{"compound": "SrTiSb", "space_group": "I4/mmm", "system": "-0.5% biaxial strain in the (110) plane", "method": "HSE06", "remark": "without LO-TO splitting", "highest optical phonon frequency at Γ [cm^-1]": 231}
{"compound": "cubic MnIrPtAl", "space_group": "F-43m, #216", "method": "HSE06", "remark": "without LO-TO splitting", "highest optical phonon frequency at Γ [cm^-1]": 286}
{"compound": "trigonal magnesium orthosilicate (Mg2SiO4)", "space_group": "P-3m1, #164", "method": "PBEsol", "remark": "without LO-TO splitting", "highest optical phonon frequency at Γ [cm^-1]": 957, "measured": "Mg2SiO4 (spinel, Fd-3m): highest zone-centre phonon 837 cm⁻¹ (powder, micro-Raman)"}
{"compound": "trigonal B3PAsSb", "space_group": "P3m1, #156", "system": "(0001) in-plane biaxial strain of -2.25%", "method": "r²SCAN", "remark": "without LO-TO splitting", "highest optical phonon frequency at Γ [cm^-1]": 802}